First-principles data

4H-ZnS (space group P63mc)
functional: GGA-PBE
ΔHf: -0.82 eV atom⁻¹
measured: ZnS (phase not stated): formation enthalpy -205.6 kJ/mol (298 K)

In4NSb3 (space group P-4m2, No. 115), Cd_In (next to 2 N), x_Cd = 6.25%
functional: GGA-PBEsol
lattice constant a: 4.308 Å
lattice constant c: 12.31 Å
average distance from the impurity site to the 2 nearest atoms: 2.436 Å
ΔV_atom/V_atom: -0.361 %

Pd2Te2SeS (space group P3m1, No. 156), I_Se (site 2 of 2), 1 of 6 replaced
functional: optB88-vdW
electronic DOS in a window of about ±0.4 eV centered on the Fermi energy: 0.486 states/eV per atom

Sn2GeSe6, two-dimensional structure
functional: GGA-PBEsol
lattice constant a: 3.729 Å
lattice constant b: 19.35 Å
thickness t measured between outermost atomic centres: 3.221 Å

TaTiSi2 (space group Pmmm, No. 47)
functional: GGA-PBE
calculated density: 7.741 g/cm^3
average nearest-neighbor distance: 2.598 Å
mean nearest-neighbour (NN) distance of titanium for a coordination number of 12: 2.811 Å
mean nearest-neighbour (NN) distance of tantalum for a coordination number of 12: 2.811 Å

Pb2TiNbO6 (space group P4/mmm, No. 123), N_O (next to 1 Nb and 1 Ti), 1 of 18 replaced
functional: GGA-PBE
remark: doubtful: the average over energy may be far from the value at the Fermi level itself, and can even change the other way
electronic DOS in a window of about ±0.4 eV centered on the Fermi energy: 0.192 states/eV per atom

Mn2P (space group P-62m), S substituting for P (site 2 of 2), 1 in 9
functional: GGA-PBEsol
electronic DOS in a window of about ±0.4 eV centered on the Fermi energy: 0.937 states/eV per atom
spin polarisation in the vicinity of the Fermi level: 7.86 %
M_tot per cell: 27.29 Bohr magnetons
maximum spin magnetic moment on a single atom: 2.510 Bohr magnetons

CdZnSe2 (space group R3m)
functional: HSE
calculated band gap Eg: 2.02 eV
measured: CdZnSe2 (alloy, F-43m): band gap 2.1 eV (experimental value quoted from Adachi's 2009 compilation)

Hf2Ti2NbC2N3 (space group Imm2, No. 44)
functional: LDA
electronic DOS in a window of about ±0.4 eV centered on the Fermi energy: 0.340 states/eV per atom

WRuO4 (space group Cmmm, No. 65), (010) face, film 6.8 angstroms in thickness
functional: GGA-PBEsol
surface energy: 1.24 J m-2

Li2AgGe (space group Fm-3m, No. 225), (110) face, film 4.4 angstroms in thickness
functional: GGA-PBEsol
surface energy: 0.59 J m-2

sodium sulfhydrate (NaHS) (space group P21/m, No. 11), (110) face, film 8.7 angstroms in thickness
functional: HSE
calculated direct gap Eg,dir: 4.306 eV